Computed values

When C₄H₆N₂S₂Sn in Pmmn (under an applied pressure of 4 GPa) is calculated with revM11, the computed direct gap E_g,dir is 10.19 eV. When YSc4N5 in R-3m (-2% uniaxial strain along [1-100]) is calculated with r2SCAN, the computed direct gap E_g,dir is 1.098 eV. We ran GW (G0W0 from HSE06) on ordered In₀.₅Al₀.₅N in P3m1 and found that its computed direct gap E_g,dir is 2.546 eV. Experiment gives In0.5Al0.5N (alloy, wurtzite, P63mc) an optical gap of 2.56 eV (film, sputtered on sapphire, degenerate n-type 10^20-10^21 cm-3, Burstein-Moss shifted). When BaZn₂O₃ in Immm is calculated with PBEsol, the computed direct gap E_g,dir is 2.029 eV. When SrPdBr6 in R-3 is calculated with DD-PBE0, the computed direct gap E_g,dir is 2.016 eV. We ran GLLB-SC on Hf2SnS4Se2 in P3m1 (at 2 GPa) and found that its computed direct gap E_g,dir is 1.985 eV. We ran HSE06@PBE on Mo4SSe3Te4 in Cm and found that its computed direct gap E_g,dir is 1.365 eV. We ran GW (G0W0 from HSE06) on SnS2O8 in C2/m (at 3 GPa) and found that its computed direct gap E_g,dir is 6.393 eV. We ran LDA on wurtzstannite Cu₂CdGeS₄ and found that its computed direct gap E_g,dir is 0.385 eV. In experiments on it, the band gap is 2.05 eV (orthorhombic wurtzite-like, quoted from earlier experiment). We ran r2SCANh on ordered SnSe₀.₅Te₀.₅ in Pmn2₁ (uniaxial [100] strain of +2.4%, laterally clamped) and found that its computed direct gap E_g,dir is 1.314 eV. When Li₂TiI₆ in P3̄1m is calculated with CAM-B3LYP, the computed direct gap E_g,dir is 4.583 eV. We ran HSE06 on wadsleyite-type Zn₂SiO₄ and found that its computed direct gap E_g,dir is 4.324 eV. Measurements on Zn2SiO4 (willemite, R-3) find a band gap of 5.4 eV. When AgCd₂AlSe₄ in Cm (+3% [100] uniaxial strain) is calculated with GLLB-SC, the computed direct gap E_g,dir is 1.153 eV. We ran HSEsol on Fe2Si8As3P5 in P1 (P1 order with 42% unlike pairs) and found that its computed direct gap E_g,dir is 1.926 eV. When BaNiCl₆ in R3̄m is calculated with LAK, the computed direct gap E_g,dir is 0.314 eV. When ordered In₀.₂₅Al₀.₇₅S in P6₃mc is calculated with rev-vdW-DF2, the computed direct gap E_g,dir is 2.077 eV. We ran HSE06 on BaTiS4 in C2/c (-1% biaxial strain in the (100) plane) and found that its computed direct gap E_g,dir is 2.471 eV. When CuBiW2O8 in P1 (at 10 GPa) is calculated with sX-LDA, the computed direct gap E_g,dir is 1.885 eV. In experiments on CuBiW2O8 (P1) at ambient pressure, the smallest direct gap is 1.91 eV (powder, UV-visible absorption). When Cs₂ScAlF₄Cl₄ in I4/mmm is calculated with DSH, the computed direct gap E_g,dir is 8.712 eV. When TlH₂N in P2₁/m is calculated with LDA, the computed direct gap E_g,dir is 0.928 eV. We ran HSE06 on LaTaO4 in Pbca (-2.4% biaxial strain in the (001) plane) and found that its computed direct gap E_g,dir is 4.236 eV, its direction-averaged hole mass m_h (harmonic mean) is 0.983 mₑ, its E(ε) − E(0) is 17.90 meV atom⁻¹ and its average in-plane stress (tensile positive) is -8.825 GPa. We ran HSE06+D3 on C₁₀H₆Br₂N₂O₄ in P1̄ (under an applied pressure of 1 GPa) and found that its computed direct gap E_g,dir is 2.333 eV. When Sr₂CdH₆ in P3̄m1 (lattice parameters set to Sr₂MgH₆ values) is calculated with M06-SX, the computed direct gap E_g,dir is 3.018 eV and the direction-averaged hole mass m_h (harmonic mean) is 0.407 mₑ. When CuGaClBr₃ in P1 is calculated with DD-r2SCANH, the computed direct gap E_g,dir is 4.479 eV.